| compound | space group | functional | remark | result | experimental value |
|---|---|---|---|---|---|
| Mg3PtH6 | Cmc2_1, #36 | r2SCAN shifted to the HSE06 gap | - | refractive index in the long-wavelength limit 2.75; ε∞ 7.58; index of refraction n for 589 nm light 3.30; optical birefringence (λ → ∞) 0.098; birefringence at a wavelength of 589 nm 0.341; lowest photon energy with direct absorption coefficient α_dir ≥ 1 μm⁻¹ 2.24 eV | - |
| ScPtAl2 | Cmcm, #63 | r2SCAN | metallic, and in good metals electrons carry most of the heat | B/G 1.91; longitudinal speed of sound 5.46 km s⁻¹; transverse sound velocity 3.03 km s⁻¹; mean sound velocity vm 3.38 km s⁻¹; T_Debye 389 K; κph,min 0.96 W/m-K | - |
| CrSBr | Pmmn | r2SCAN+rVV10 | - | minimum chromium–sulfur bond distance d_min 2.39 Å; minimum chromium–bromine bond distance d_min 2.50 Å | - |
| Ti2FePdPt2Al2 | P-4m2, #115 | r2SCAN | - | Fe-site μ_spin magnitude (incl. SOC) 2.24 Bohr magnetons | - |
| CoRuIr4 | Cmc2_1, #36 | r2SCAN | - | worst-axis ρ0λ 14.7 ×10⁻¹⁶ Ω m² | - |
| Pd6Sb2P | P-62m, #189 | r2SCAN | - | mean imaginary part of the interband dielectric function from 800 to 2500 nm 27 | - |
| NaAg4F7 | P1 | r2SCAN | - | electron DOS mass mde 12 m_e; NC (300 K) 1.1e+21 cm^-3; gap to the next-higher conduction band in the same spin channel 0.06 eV; hole effective mass 12 m_e; hole DOS effective mass 12 m_e; valence band effective density of states Nv at 300 K 1e+21 cm^-3 | - |
| Mg2ScTi3S8 | R-3m, #166 | HSE06 | - | magnitude of the largest Ti magnetic moment within atomic spheres 0.82 Bohr magnetons | - |
| AlS | R-3m, #166 | r2SCAN + spin-orbit coupling | - | spin-orbit-induced spin splitting in the valence band 0.00 meV; linear spin-splitting coefficient for holes 0.00 eV Å; CB spin splitting 0.00 meV; coefficient α of the linear-in-k spin splitting in the conduction band 0.00 eV Å | - |
| Rb2Cu2ZrTe4 | C222, #21 | r2SCAN+rVV10 | - | energy above the convex hull 0.0 meV atom⁻¹; E_coh per atom 3.75 eV atom⁻¹; density ρ 5.32 g/cm³; heat of formation with spin-orbit effects included -0.869 eV atom⁻¹ | - |
| Lu4NiGa12 | Im-3m, #229 | r2SCAN | - | interband ε2 at 3 eV 19; interband ε2 at 5 eV 7.2 | - |
| fcc Kr | - | r2SCAN+rVV10 | - | calculated smallest valence-to-conduction band separation at the same k-point 7.95 eV | optical gap 10.17 eV (n=1 exciton in vacuum-ultraviolet absorption) |
| LaNiRhSbP | P4/nmm, #129 | r2SCAN | - | average Bader charge of La 1.56 e; average Bader charge of Ni -0.37 e; average Bader charge of Rh -0.34 e; average Bader charge of Sb -0.22 e; average Bader charge of P -0.63 e | - |
| ScMgPtZn | F-43m, #216 | r2SCAN | metallic, and in good metals electrons carry most of the heat | electronic thermal conductivity κe at 300 K estimated using the Wiedemann-Franz law 48 W/m-K; B/G 2.39; longitudinal speed of sound 4.53 km s⁻¹; transverse sound velocity 2.35 km s⁻¹; mean sound velocity vm 2.63 km s⁻¹; T_Debye 305 K; κph,min 0.78 W/m-K | - |
| Mg2Zn2Ga7 | C2/m, #12 | r2SCAN | - | zinc 3d occupation number per atom 10; Zn 3d-band center vs. EF (occupied states) -7.87 eV; gallium 4s occupation number per atom 1.2; Ga 4s-band center vs. EF (occupied states) -5.98 eV; gallium 4p occupation number per atom 2.3; Ga 4p-band center vs. EF (occupied states) -3.76 eV | - |
| BaGaPO | P3m1, #156 | HSE06 | - | calculated band gap Eg 2.4 eV | - |